At the DFT-r2SCAN level, NbRuAs (Ima2) shows a volume of 15.3 A^3/atom. According to DFT-r2SCAN, MgAu₈ (P-31m) has an enthalpy of formation of -0.13 eV atom⁻¹. According to r2SCAN+rVV10, the (101) surface plane of LaRuGe₃ (I4mm) has a surface energy per unit area of 1.51 J/m^2. According to DFT-r2SCAN, Th2Ni4Cu4P (Amm2) has an enthalpy of formation of -0.45 eV atom⁻¹. According to DFT (LDA), ReIr₂B₂ (I4/mmm) has an enthalpy of formation of -0.10 eV atom⁻¹. According to DFT-r2SCAN, CuSe (F-43m) has an enthalpy of formation of -0.19 eV atom⁻¹. When CuSe (α, P63/mmc) is measured, the formation enthalpy is -39.5 kJ/mol, or -0.205 eV/atom (298.15 K, direct synthesis calorimetry). According to r2SCAN+U, at the ground state's structure, LiSrBr₃ (Pnma) has an estimated depth of the Eu²⁺ 5d level below the conduction band minimum of 1.39 eV. According to DFT-PBE, NbRh (Pmma) has a volume of 15.9 A^3/atom. Experiment gives it a volume of 15.25 Å³/atom (diffraction). At the DFT-r2SCAN level, beta-PdCu shows a volume of 13.2 A^3/atom. When it is measured, the volume is 13.34 Å³/atom (diffraction). According to DFT-PBE, NaLiSe (P6₃/mmc) has a net spin moment of 0.00 μB/atom. According to DFT-PBEsol, Rh on 3-plane AlP on Si(110) has a log₁₀ D(E_midgap) of 13.17 per eV and cm² and an ideal work of adhesion of 2.19 J/m^2. At the r2SCAN+rVV10 level, K₂PdF₄ (P4/mmm) (without spin polarization) shows a volume of 17.6 A^3/atom.